Computed values

Q: What does LDA give for LaCuOSe (P4/nmm) (-1.5% biaxial strain in the (110) plane)?
A: The computed minimum direct band gap is 1.400 eV.
Experiment gives unstrained LaCuOSe (tetragonal, P4/nmm) a band gap of 2.82 eV (direct).

Q: What does PBE give for cubic ordered BaZr0.5Ti0.5O3 (Fm-3m) (under an applied pressure of 5 GPa)?
A: The computed minimum direct band gap is 2.457 eV.

Q: What does LDA give for monoclinic ordered Sn0.5Ge1.5SiN4 (Pm) ((001)-plane biaxial strain: +1.6%)?
A: The computed minimum direct band gap is 2.265 eV.

Q: What does WC give for a sheet of WSeTe (-1.2% biaxial strain in its plane)?
A: The computed minimum direct band gap is 1.408 eV.

Task: estimate the HSEsol result for monoclinic ordered MgGe0.5Si0.5N2 (Pc) (+4.5% [100]/[010] shear strain).
Answer: computed minimum direct band gap 4.978 eV

Q: What does HSE06 give for trigonal PbMgSeTe (P3m1) (under an applied pressure of 4.5 GPa)?
A: The computed minimum direct band gap is 1.478 eV.

Q: What does LDA give for tetragonal PbSnTi2O6 (P4/mmm)?
A: The computed minimum direct band gap is 1.187 eV.

Q: What does GW (G0W0@PBE) give for monoclinic ordered Sn0.5Ge0.5Se0.25Te0.75 (Pm) ((001)-plane biaxial strain: -0.5%)?
A: The computed minimum direct band gap is 0.733 eV.

Task: estimate the PBE+SOC result for monoclinic Pb6SSe5 (C2/m) (remark: doubtful: the gap is so narrow that the bands may be crossed or inverted).
Answer: computed minimum direct band gap 0.080 eV

Q: What does HSE06@PBE give for rhombohedral BaMgSe2 (R-3m) (under an applied pressure of 6 GPa)?
A: The computed minimum direct band gap is 3.160 eV.

Task: estimate the r2SCAN+rVV10 result for h-BN (under an applied pressure of 0.5 GPa).
Answer: computed minimum direct band gap 4.093 eV
When BN (hexagonal (layered), P63/mmc) is measured, the smallest direct gap is 6.42 eV (film, 300 K, photocurrent excitation spectroscopy).

Task: estimate the PBEsol result for trigonal Na2PdC2 (P-3m1).
Answer: computed minimum direct band gap 0.796 eV
In experiments on Na2PdC2 (P-3m1), the smallest direct gap is 2.09 eV (powder, diffuse reflectance).

Task: estimate the r2SCAN+rVV10 result for SnPbZr2O6 (Pmm2).
Answer: computed minimum direct band gap 1.950 eV

Task: estimate the HSE06 result for a two-dimensional crystal of TiSnS4 (in-plane ε_xx = ε_yy = -2%).
Answer: computed minimum direct band gap 1.552 eV

Q: What does HSE06@PBE give for monoclinic ordered ZnGe0.5Si0.5N2 (Pc) ((010)-plane biaxial strain: -3%)?
A: The computed minimum direct band gap is 4.523 eV.

Task: estimate the PBE result for W3MoS4Se4 (Pm) (+0.75% uniaxial strain along [010]).
Answer: computed minimum direct band gap 1.216 eV

Task: estimate the GW (G0W0@PBEsol) result for tetragonal AlBP2 (P-4m2).
Answer: computed minimum direct band gap 1.486 eV

Task: estimate the GW (G0W0@PBE) result for trigonal InAl2P3 (P3m1).
Answer: computed minimum direct band gap 2.674 eV

Task: estimate the PBE0 result for hexagonal LuBaPI2 (P-6m2) (under an applied pressure of 6 GPa).
Answer: computed minimum direct band gap 2.074 eV

Task: estimate the r2SCAN result for orthorhombic SnO (Pmn21).
Answer: computed minimum direct band gap 2.353 eV
In the lab, SnO (P4/nmm) shows a smallest direct gap of 2.27 eV.

Task: estimate the PBE+D3(BJ) result for monoclinic ordered WSe0.25S1.75 (Cm).
Answer: computed minimum direct band gap 1.442 eV

Q: What does mBJ give for tetragonal ordered Hf0.25Ti0.25Zr0.5O2 (I-42m)?
A: The computed minimum direct band gap is 4.597 eV.

Task: estimate the HSE06 result for orthorhombic TiZr2O6 (Immm).
Answer: computed minimum direct band gap 3.329 eV

Q: What does HSE06 give for monoclinic ordered Ge0.5Sn2.5N4 (Pm)?
A: The computed minimum direct band gap is 1.321 eV.